Benchmark for C2SO4F4 (P21/c)

### Volume
| source | value | notes |
|---|---|---|
| r2SCAN+rVV10 | 12.76 Å³/atom | calculated |
| lab | 13.80 Å³/atom | 150 K, diffraction |